First-principles data

We ran r2SCAN+D4 on YCu2 (Imma, No. 74) and found that its isotropic shear modulus is 19.2 GPa, its isotropic Young's modulus is 53.8 GPa, its isotropic Poisson's ratio is 0.401, its elastic constant C11 is 140 GPa, its elastic constant C12 is 67.3 GPa and its elastic constant C13 is 98.1 GPa. We ran PBE on diaspore (aluminium oxyhydroxide) (Pnma, No. 62) and found that its isotropic shear modulus is 110 GPa, its isotropic Young's modulus is 262 GPa, its isotropic Poisson's ratio is 0.192, its elastic constant C11 is 302 GPa, its elastic constant C12 is 88.9 GPa and its elastic constant C13 is 64.5 GPa. As measured, AlO(OH) (Pnma) has a shear modulus of 117.2 GPa (by Brillouin spectroscopy, on a single crystal). We ran HSEsol on YAlO3 (Pnma) and found that its isotropic shear modulus is 130 GPa, its isotropic Young's modulus is 326 GPa, its isotropic Poisson's ratio is 0.253, its elastic constant C11 is 331 GPa, its elastic constant C12 is 144 GPa and its elastic constant C13 is 142 GPa. When hcp Re (P63/mmc) is calculated with BLYP, the isotropic shear modulus is 149 GPa, the isotropic Young's modulus is 387 GPa, the isotropic Poisson's ratio is 0.300, the elastic constant C11 is 535 GPa, the elastic constant C12 is 234 GPa and the elastic constant C13 is 198 GPa. As measured, Re (P63/mmc) has a shear modulus of 186 GPa, a Young's modulus of 460 GPa (hcp, 293 K, in tension), a Poisson's ratio of 0.286 (hcp (A3)), a C11 of 618.2 GPa (hexagonal, single crystal, 298 K), a C12 of 275.3 GPa (hexagonal, single crystal, 298 K) and a C13 of 206 GPa (single crystal, 300 K). We ran r2SCANh on mullite-type BiMn2O5 and found that its isotropic shear modulus is 76.6 GPa, its isotropic Young's modulus is 196 GPa, its isotropic Poisson's ratio is 0.282, its elastic constant C11 is 166 GPa, its elastic constant C12 is 110 GPa and its elastic constant C13 is 87.5 GPa. When RhSb3 (Im-3) is calculated with MS2, the isotropic shear modulus is 58.0 GPa, the isotropic Young's modulus is 146 GPa, the isotropic Poisson's ratio is 0.257, the elastic constant C11 is 195 GPa, the elastic constant C12 is 52.2 GPa and the elastic constant C13 is 52.2 GPa. When MnP-type chromium arsenide is calculated with optB88-vdW, the isotropic shear modulus is 66.5 GPa, the isotropic Young's modulus is 158 GPa, the isotropic Poisson's ratio is 0.189, the elastic constant C11 is 151 GPa, the elastic constant C12 is 56.1 GPa and the elastic constant C13 is 58.1 GPa. When C15 ZrFe2 (Fd-3m) is calculated with RPBE, the isotropic shear modulus is 72.2 GPa, the isotropic Young's modulus is 184 GPa, the isotropic Poisson's ratio is 0.272, the elastic constant C11 is 212 GPa, the elastic constant C12 is 95.5 GPa and the elastic constant C13 is 95.5 GPa. As measured, it has a shear modulus of 73.9 GPa (polycrystal, sound velocities), a Young's modulus of 186 GPa (polycrystal, sound velocities) and a Poisson's ratio of 0.26 (polycrystal, derived from the sound-velocity E and G of Okada et al.).